Computed values

crystal  space group  case  method  remark  result  lab value
ZnWO4  P2/c  Li on Zn's site  the study of a defect (r2SCAN, against HSE06's band edges, with one trapped carrier's self-interaction removed)  -  defect formation energy at mid-gap under the most favorable growth conditions 0.39 eV  -
MnTaOF5·4H2O  P21  -  r2SCAN+U+rVV10  -  bulk modulus B 20 GPa  -
AlHf  Pnma  -  DFT-r2SCAN  -  bulk modulus B 120 GPa  -
Ru3CeB2 (20-21)  P6/mmm  -  DFT-r2SCAN  -  work function Φ 3.71 eV  -
Ta7Nb5  Cmmm  -  DFT-r2SCAN  -  ΔEf 0.00 eV/atom  -
AcLa3O4Cl4  Pmm2  -  an estimate of Ce³⁺'s light (PBEsol ΔSCF and a learned potential's force constants)  -  estimated Ce³⁺ Stokes shift 0.51 eV; estimated PL linewidth of each Ce(III) doublet component at room temperature 283 meV  -
Cd2Si2AsP3  C2  -  derived from a search for surface states (r2SCAN)  may differ on a face or cut of like energy  semi-local surface gap normalised to the bulk value, Eg,surf/Eg,bulk 74 %  -
aluminum oxide iodide  Pca21  -  r2SCAN+rVV10  -  ΔEf -2.13 eV/atom  -
hexagonal digallium trisulfide  -  Mg dopant on a Ga site (Mg(Ga))  the study of a defect (r2SCAN, against HSE06's band edges, with one trapped carrier's self-interaction removed)  -  defect formation energy at mid-gap under the most favorable growth conditions 0.41 eV  -
Sr2Pb  Pnma  -  DFT-r2SCAN  -  atomic volume 39.1 A^3/atom  volume 38.47 Å³/atom (diffraction)
Ga4Mg2Y  Immm  -  DFT-r2SCAN  -  crystal density 4.85 g/cc; decomposition energy (negative if stable) 6 meV/atom; cohesive energy per atom 3.12 eV/atom; N(EF) 0.31 per eV per atom  -
Mn2ScO4  Imma  neutral O vacancy, O-rich  DFT-r2SCAN  -  formation energy 4.29 eV  -
PdZnF6  R-3  -  r2SCAN+rVV10  -  ΔEf -1.93 eV/atom  -
AgMg2AlTe4  I-42m  interstitial Fe  the study of a defect (r2SCAN+rVV10, against HSE06's band edges)  -  defect formation energy at mid-gap under the most favorable growth conditions 2.27 eV; midgap interstitial formation energy E_form relative to the elemental phase 2.27 eV  -
Sn8ZnBe7Sb16  I-4  -  DFT-r2SCAN  -  crystal density 5.50 g/cc; decomposition energy (negative if stable) 3 meV/atom; cohesive energy per atom 3.01 eV/atom  -
Ca6SiO8  Fm-3m  -  DFT-r2SCAN  -  atomic volume 13.5 A^3/atom  -
In2SrP2 (10-10)  P63/mmc  -  r2SCAN+rVV10  -  surface formation energy 0.84 J m-2  -
Sc2S3-type lutetium sesquiselenide  -  -  DFT-r2SCAN  -  crystal density 7.21 g/cc; decomposition energy (negative if stable) -152 meV/atom; cohesive energy per atom 5.34 eV/atom  -
Pd7SrSe16O40  P-1  -  HSE06+D3  -  ΔEf -0.74 eV/atom  -
GaY2Se  P63/mmc  -  r2SCAN+rVV10  -  magnetic moment per atom 0.00 Bohr magnetons per atom  -
ZrCuLiTe3  Pnma  -  DFT-r2SCAN  -  ΔEf -0.83 eV/atom  -
dialuminum trisulfide  Cc  -  DD-r2SCANH  -  calculated electronic band gap 4.40 eV  Al2S3 (wurtzite): band gap 4.1 eV (298 K)
MgCa3Se4 (021)  Cmmm  -  r2SCAN+rVV10  -  surface formation energy 0.53 J m-2  -
palladium(II) hexafluoropalladate(IV)  P321  -  DFT-r2SCAN  -  atomic volume 14.2 A^3/atom  volume 13.03 Å³/atom (diffraction)
Ra5Rh14B10  Fmmm  (001) surface  DFT-r2SCAN  -  work function Φ 2.54 eV  -
YIr4B4  P42/n  (100) surface  the study of adsorption in HSE06+D4 (starting from r2SCAN's structures)  -  adsorption energy ΔE_H calculated with HSE06+D4 -0.48 eV; adsorption energy ΔE_S calculated with HSE06+D4 -1.61 eV; E_ads(H) − E_ads(S) (HSE06+D4) 1.13 eV  -
GaInCu2Te2Se2  C2  -  r2SCAN+rVV10  -  magnetic moment per atom 0.00 Bohr magnetons per atom  -
Y2Si3O3N4  P-421m  -  DFT-r2SCAN  -  magnetic moment per atom 0.00 Bohr magnetons per atom  -
Ta2GaN  P63/mmc  -  DFT-PBEsol  -  ΔEf -0.74 eV/atom  -
OsTa5 (201)  C2/m  -  DFT-r2SCAN  -  surface formation energy 3.00 J m-2  -
MnHf3N (110)  Cmcm  -  DFT-r2SCAN  -  work function Φ 3.31 eV  -
PbGe3Se4  Pm  -  r2SCAN+rVV10  -  ΔEf -0.30 eV/atom  -